GW (G0W0 from PBEsol) run on F1 Na2 Sb1 Sr1 (space group P4/mmm) finished: computed electronic band gap = 1.81 eV
HSE06 run on A15 V3Ga (space group Pm-3n), +5.4% shear strain between [110] and [001] finished: computed electronic band gap = 0.00 eV [observed: unstrained V3Ga (β, Cr3Si type, Pm-3n): band gap 0 eV (a metal, no gap)]
HSE06 run on Mg6 O3 S1 Se2 (space group P1), +3% biaxial strain parallel to (100), zero out-of-plane strain finished: computed electronic band gap = 2.51 eV
M06-2X run on GeSiO4 (space group C2221) finished: computed electronic band gap = 9.66 eV
r²SCAN+rVV10 run on S1 Se2 (space group C2) finished: computed electronic band gap = 1.50 eV
PBEsol run on Na3In2GaO6 (sodium indium gallium oxide) (space group P-31m), +2% axial strain along [0001] at fixed cross-section finished: computed electronic band gap = 2.04 eV
B1WC run on AgAlS2 (silver aluminum sulfide) (space group P3m1) finished: computed electronic band gap = 2.80 eV [observed: AgAlS2 (I-42d): band gap 3.13 eV (single crystal, room-temperature gap)]
HSE06 run on Sc4Ga3N7 (scandium gallium nitride) (space group R3m), in the unit cell of Sc4In3N7 finished: computed electronic band gap = 1.76 eV
SCAN0 run on K3 Mo1 Na1 O8 W1 (space group P3m1) finished: computed electronic band gap = 7.35 eV
HSE06 run on Ga3 N1 P2 (space group Imm2), +0.8% isotropic strain within the (001) plane finished: computed electronic band gap = 1.22 eV
M05 run on ThNBr (space group P4/nmm), -1% biaxial strain in the (001) plane finished: computed electronic band gap = 4.85 eV
HISS run on YPd2Al3 (space group P6/mmm), +3% biaxial strain in the (10-10) plane, other dimensions held finished: computed electronic band gap = 0.00 eV
LDA run on C1 N1 Si2 Zr4 (space group P-3m1) finished: computed electronic band gap = 0.00 eV
r²SCAN+SOC run on intermetallic TiIr7 (space group Fm-3m), +1% isotropic strain within the (001) plane finished: computed electronic band gap = 0.00 eV
PBEsol run on intermetallic ScPdAg (space group Cmcm), in the unit cell of ScPdZn finished: computed electronic band gap = 0.00 eV
HSE06 run on Bi1 La1 O2 Se1 (space group P21/m), +1.5% uniaxial strain parallel to [001] finished: computed electronic band gap = 3.05 eV